We ran DFT (r2SCAN) on zinc-blende BeSe [F-43m] and found that its mean atomic volume is 17 Å³/atom.

When HfTiMoPd [F-43m] (on the lattice of HfTiMoCu) is calculated with MS1, the density of states within about 0.2 eV of the Fermi energy is 0.386 states/eV per atom and the mean magnitude of the group velocity on the Fermi surface is 4.009 10⁵ m/s.

When LaCo3Pd2 [Cmmm] is calculated with r²SCAN+SOC, the density of states within about 0.2 eV of the Fermi energy is 0.854 states/eV per atom, the highest spin magnetic moment among all atomic sites is 1.836 μ_B and the largest absolute orbital contribution to an atom's magnetic moment is 0.085 μ_B.

We ran hybrid DFT (HSE06) on ScTiB4 [P6/mmm] (1 + 1 superlattice) and found that its density of states within about 0.4 eV of the Fermi energy is 0.200 states/eV per atom.

We ran hybrid DFT (HSE06) on Au2ZnSiS2Te2 [C2] and found that its heat of formation is -0.3 eV per atom.

When Na2LiInBr6 [R3] is calculated with DFT (r2SCAN), the unit-cell edge length a is 6.991 Å, the c lattice constant is 21.02 Å, the crystallographic density Dx is 3.623 g/cc, the average nearest-neighbor distance is 2.741 Å and the Br–neighbour distance averaged over the 4 closest atoms is 2.848 Å.

When Te3SeO8 [Ama2] is calculated with r²SCAN+D4, the calculated energy band gap is 3.7 eV.

When Ir2NiAu2 [R-3m] is calculated with PET-OMat-S (machine-learned potential), the heat of formation is 0.2 eV per atom.

When LiHfIrSi [F-43m] is calculated with HSE12, the calculated energy band gap is 2.7 eV.

When alpha-PbO2-type titania (-1.2% uniaxial strain along [010]) is calculated with DFT (PBEsol), the lowest optical-branch frequency at the BZ center (negative for an imaginary mode) is 145.1 cm^-1, the mean high-frequency relative permittivity is 7.476 and the long-wavelength refractive index n∞ averaged over polarisation directions is 2.734. Measurements on unstrained TiO2 (phase not stated) find a refractive index of 2.5 (powder). Measurements on unstrained TiO2 (rutile, P42/mnm) find an electronic permittivity of 7.33 (low temperature).

We ran hybrid DFT (HSE06) on strontium carbonate (SrCO3) [R3m] (+1.5% uniaxial strain along [0001]) and found that its mean atomic volume is 13 Å³/atom. Measurements on unstrained SrCO3 (Pnma) find a volume of 12.76 Å³/atom (diffraction).

We ran DFT (PBEsol) on CuHg2GaTeSe2S [P1] and found that its modulus of rigidity (Hill average) is 19.84 GPa, its VRH Young's modulus is 53.43 GPa, its frequency of the highest optical mode at Γ in the computed cell is 289.5 cm^-1, its ΔH_mix relative to CuHg2GaTe3S (Cm) and CuHg2GaSe3S (Cm) is 8.033 meV atom⁻¹, its Hill-averaged Poisson ratio is 0.347 and its isotropic aggregate VP is 3.480 km/s.

When NbVAu2 [P4/mmm] (-0.75% biaxial strain in the (110) plane) is calculated with DFT (r2SCAN), the lowest optical-branch frequency at the BZ center (negative for an imaginary mode) is 77.53 cm^-1.

We ran DFT (PBEsol) on InAs [Pa-3] (remark: without LO-TO splitting) and found that its ω_max(Γ) is 214 cm^-1. Experiment gives InAs (zinc blende, F-43m) a highest zone-centre phonon of 217.3 cm⁻¹ (300 K, Raman).

When LiSnF3 [R3m] is calculated with DFT (PBEsol), the heat of formation is -2.5 eV per atom.

We ran DFT (r2SCAN) on ordered In0.5Ga0.5Te0.5S2.5 [P1] (remark: doubtful) and found that its hole conductivity effective mass (directional harmonic mean) is 2.066 m₀.

We ran DFT (PBEsol) on Al3B3As4Sb2 [P3m1] (-1.5% biaxial strain in the (0001) plane) and found that its lowest optical-branch frequency at the BZ center (negative for an imaginary mode) is 35.59 cm^-1.

When Ga9NAs8 [P31m] (+1.6% biaxial strain in the (10-10) plane) is calculated with PET-MAD-S 1.6+D3(BJ) (machine-learned potential), the strain energy per atom is 5.097 meV atom⁻¹ and the half-trace of the in-plane stress tensor (compression negative) is 2.411 GPa.

When Cs2TaSBr5 [I4mm] is calculated with PET-OMat-S+D3(BJ) (machine-learned potential), the heat of formation is -1.6 eV per atom.

When CoCu3 [R-3m] (on the lattice of CoPt3) is calculated with DFT (r2SCAN), the lowest optical-branch frequency at the BZ center (negative for an imaginary mode) is 53.29 cm^-1.

We ran BEEF-vdW on V2TaSn [Cmcm] and found that its mean atomic volume is 17 Å³/atom.

We ran hybrid DFT (HSE06) on ordered LaTa0.5Nb0.5Se4 [C2] and found that its calculated smallest direct gap is 0.834 eV and its hole conductivity effective mass (directional harmonic mean) is 0.306 m₀.

We ran r²SCAN+SOC on Pb2Si3Ge3 [Cm] (remark: doubtful: it includes the strain energy of another functional's geometry) and found that its heat of formation is 0.2 eV per atom.

When LaAuAs [P3m1] is calculated with MS-B86bl, the density of states within about 0.2 eV of the Fermi energy is 0.626 states/eV per atom and the mean magnitude of the group velocity on the Fermi surface is 3.910 10⁵ m/s.